Simulation summary

VP2S6 (space group R3)
functional: SOGGA11
DOS near EF (about ±0.2 eV): 0.628 states/eV per atom
spin polarisation near the Fermi level: 100 %
largest single-site spin moment (m_max): 1.044 μB

ordered Cd0.2Zn0.8O (space group I4/mmm)
functional: HSE
heat of formation: -1.30 eV/atom

ZrS (space group P4/nmm), +1% [100] uniaxial strain
functional: vdW-DF3-opt1
volume per atom: 17.6 Å3/atom
experiment: unstrained ZrS (P4/nmm): volume 19.88 Å³/atom (diffraction)

CrAg3 (space group Pm-3m)
functional: WC
magnetic moment per atom: 1.13 μB per atom

CoRhAl (space group F-43m), using the CoCuAl cell parameters
functional: SOGGA
magnetic moment per atom: 0.63 μB per atom

NiAg6 (space group R-3m)
functional: PET-OMat-S (machine-learned potential)
remark: without LO-TO splitting
highest optical phonon frequency at Γ: 163 cm^-1

PdCu4Ag (space group F-43m)
functional: WC
remark: doubtful: it includes the strain energy of another functional's geometry
heat of formation: 0.01 eV/atom

BaBi2 (space group Cmcm)
functional: GGA-PBEsol
minimum optical phonon frequency ω_min at the Γ point (imaginary modes negative): -50.64 cm^-1

In3Ga3PSb5 (space group Pmm2), ε_biax = -1.2% in the (001) plane
functional: r²SCAN
DOS near EF (about ±0.4 eV): 0.370 states/eV per atom
average in-plane normal stress (+ tensile, − compressive): 1.180 GPa

Hf3Nb2C3N2 (space group I4/mmm)
functional: GGA-PBEsol
remark: without LO-TO splitting
highest optical phonon frequency at Γ: 648 cm^-1

GaBSi4P2 (space group I-4)
functional: HSE12
calculated band gap Eg: 1.08 eV

Rh3Co4Ti (space group Pmm2)
functional: GGA-PBEsol
heat of formation: -0.11 eV/atom

Ir2CoAl2 (space group I4/mmm)
functional: optB86b-vdW
remark: doubtful: it includes the strain energy of another functional's geometry
heat of formation: -0.37 eV/atom

TiRu4Ge3 (space group I4/mmm)
functional: PET-OMat-S (machine-learned potential)
heat of formation: -0.43 eV/atom

In2Ga2NSb3 (space group P4mm)
functional: GGA-PBEsol
remark: doubtful: the cells may differ in a second way, such as a distortion that only some of them made, so their differences needn't come from the stated change
volume per atom: 23.3 Å3/atom

C2N4O4Te3 (space group C2/c), +3% strain along [100], no Poisson relaxation
functional: HSE06+D3
calculated band gap Eg: 1.32 eV

IrInF6 (space group R-3m)
functional: HSE
heat of formation: -1.91 eV/atom

Mg3Zn3Se5Te (space group P3m1)
functional: DFT-LDA
calculated Eg^dir: 1.058 eV

Cs2CuAsCl6 (space group Fm-3m)
functional: GGA-PBEsol
volume per atom: 25.1 Å3/atom

BP (space group P63/mmc)
functional: HSE
calculated Eg^dir: 1.352 eV
hole effective mass (harmonic mean over directions): 0.372 m_e
experiment: BP (F-43m): smallest direct gap 4.25 eV (film, photo- and electroreflectance)

BaSb3 (space group P21/c)
functional: HSE
calculated Eg^dir: 1.115 eV
hole effective mass (harmonic mean over directions): 0.395 m_e
median optical excitation energy: 2.688 eV

Ta2HfC (space group P63/mmc), P = 15 GPa
functional: HSE
calculated band gap Eg: 0.00 eV

AgNi6Au (space group P4/mmm)
functional: PBEsol+DMFT
largest persistent d-electron local moment in the paramagnet: 0.422 μB
maximum short-time (τ = 0) d-shell moment: 1.024 μB
quasiparticle mass renormalisation: 2.676

ordered Ba0.5Sr0.5Zn (space group R3m)
functional: SOGGA
DOS near EF (about ±0.2 eV): 0.884 states/eV per atom
mean Fermi velocity ⟨vF⟩: 2.654 10⁵ m/s